* rhombohedral Ti6Ru7Be(41-50) slab (R-3): r2SCAN E_surf 2.91 J/m2
* Cs6Ag3BiTa2Te12 (C2/c): r2SCAN+rVV10 density ρ 5.56 g/cm3, energy above the convex hull of competing phases 54 meV atom⁻¹, E_coh 3.35 eV atom⁻¹
* cubic ordered Ta0.75Nb0.25(331) slab (Fm-3m): r2SCAN+rVV10 work function φ 4.38 eV
* Dy3Sc2Ga3O12 garnet: r2SCAN density ρ 6.71 g/cm3, energy above the convex hull of competing phases -23 meV atom⁻¹
* triclinic sodium niobium oxide (P-1): r2SCAN density ρ 3.59 g/cm3, energy above the convex hull of competing phases 52 meV atom⁻¹, E_coh 5.90 eV atom⁻¹ [measured: NaNbO3 (orthorhombic, Pbcm): density 4.55 g/cm³]
* monoclinic KSmP2S6 (P2_1): r2SCAN V/N 24.4 Å^3/atom
* LaNiO3 (P-62c): r2SCAN V/N 11.5 Å^3/atom [measured: LaNiO3 (R-3c): volume 11.30 Å³/atom (diffraction)]
* TiTcSb (F-43m): r2SCAN density ρ 7.49 g/cm3, energy above the convex hull of competing phases 299 meV atom⁻¹, E_coh 4.66 eV atom⁻¹, N(E_F) 1.07 per eV per atom